As measured, ScNiSi (Pnma) has a volume of 14.81 Å³/atom (diffraction).
Q: What does DFT (r2SCAN) give for ScNiSi [P-6m2]?
A: The volume is 14.9 Å³ per atom.

Q: What does r2SCAN+rVV10 give for BaSb [#12]?
A: The volume is 39.5 Å³ per atom.

Task: estimate the DFT (r2SCAN) result for K<sub>2</sub>Cu<sub>3</sub>CoS<sub>4</sub> [#21].
Answer: volume 19.2 Å³ per atom

Task: estimate the hybrid DFT (HSE06) result for AcHCl<sub>2</sub> [#194].
Answer: magnetic moment 0.00 μB per atom

Q: What does r2SCAN+rVV10 give for CsLiPtS2 [Fmmm]?
A: The formation energy is -1.01 eV per atom.

Q: What does DFT (r2SCAN) give for NaBeAlO3 [Cc, No. 9]?
A: The calculated least direct gap is 5.39 eV.

Q: What does r2SCAN+rVV10 give for Ca<sub>3</sub>YSb<sub>3</sub> [#161]?
A: The volume is 29.4 Å³ per atom.

In the lab, MnF2 (P42/mnm) shows a formation enthalpy of -803 kJ/mol (298 K).
Q: What does r2SCAN+U give for MnF<sub>2</sub> [#2]?
A: The formation energy is -2.88 eV per atom.

Q: What does r2SCAN+rVV10 give for LiGeBr<sub>3</sub> [#161]?
A: The density is 3.84 g/cm³, the energy above competing phases is 17 meV/atom and the cohesive energy is 3.04 eV/atom.

Task: estimate the DFT (r2SCAN) result for Li2SiTeO6 [R3].
Answer: volume 9.8 Å³ per atom

Task: estimate the DFT (r2SCAN) result for MgAuGa [#216].
Answer: shear modulus 21.9 GPa and Young's modulus 60 GPa

Q: What does r2SCAN+U give for ZnFe<sub>3</sub>O<sub>2</sub>(PO<sub>4</sub>)<sub>2</sub> [#14]?
A: The calculated least direct gap is 1.43 eV.